DFT results

Formula; Space group; System; Functional; Remark; Result; observed
tetragonal Ga₂SbS₄; I4/m; +2.4% biaxial strain parallel to (001), zero out-of-plane strain; mBEEF; -; "energy difference ΔE with respect to the unstrained lattice 4.407 meV/atom; mean in-plane normal stress in the tension-positive convention -0.185 GPa"; -
orthorhombic NbRu₄Al₃; Pmmm; -; DFT (r2SCAN); -; "unit-cell parameter a 3.069 Å; length of lattice vector b 4.282 Å; lattice parameter c 8.488 Å; calculated density 8.607 g/cc; mean distance to the closest neighbouring atom 2.601 Å"; -
orthorhombic Zr₃Zn; Pmmm; -; r²SCAN-L; doubtful; average v_F 2.444 10⁵ m/s; -
orthorhombic HfTi₃C₄; Cmmm; cell parameters taken from NbTi₃C₄; LAK; -; average DOS within approximately ±0.2 eV of the Fermi level 0.119 states/eV per atom; -
tetragonal SrZn₂Al₂; I4/mmm; -; r²SCAN+rVV10; -; ΔE_f -0.32 eV atom⁻¹; -
Mg2Rh4GaSi; P4/mmm; -; DFT (r2SCAN); -; "unit-cell parameter a 4.235 Å; lattice parameter c 6.020 Å; calculated density 8.583 g/cc; mean distance to the closest neighbouring atom 2.584 Å"; -
trigonal In₂Al₄P₃As₃; P3m1; -; N12; -; atomic volume 22.7 Å³ per atom; -
trigonal Ba₃Zr₂SnO₉; P3̄m1; -; DFT (PBEsol); -; "arithmetic mean of the Voigt and Reuss shear moduli 95.70 GPa; Hill-averaged Young's modulus 239.4 GPa; elastic tensor component C11 284.5 GPa; elastic tensor component C12 94.81 GPa; elastic tensor component C13 101.6 GPa"; -
monoclinic CuGaTe₂; Cm; -; DFT (r2SCAN); -; atomic volume 27.5 Å³ per atom; -
BaAg2SiSe4; I-42m; -; hybrid DFT (HSE06); -; calculated electronic band gap 1.25 eV; band gap = 1.83 eV (tetragonal)
tetragonal Cd₂SSe; I4₁/amd; (001)-plane biaxial strain: +1.5%; PBEsol+SOC; -; average DOS within approximately ±0.2 eV of the Fermi level 0.241 states/eV per atom; -
tetragonal YSi₂; I4/mmm; -; OFR2; -; atomic volume 21.5 Å³ per atom; YSi2 (P6/mmm): volume = 17.71 Å³/atom (diffraction)
CaPt2P4; I4/mmm; -; DFT (PBEsol); without LO-TO splitting; highest Γ-point phonon frequency 565 cm⁻¹; -
Ca3Cd2Cu2As4; P-3m1; -2.25% biaxial strain in the (11-20) plane; DFT (r2SCAN); -; lowest optical phonon frequency at Γ (imaginary shown as negative) 50.78 cm⁻¹; -
Sn2Si3Ge3; Pm; +2% uniaxial strain along [001]; GFN1-xTB (tight binding); -; lowest optical phonon frequency at Γ (imaginary shown as negative) 34.41 cm⁻¹; -
Y2Na2S2TeSe; Amm2; -; hybrid DFT (HSE06); -; atomic volume 25.0 Å³ per atom; -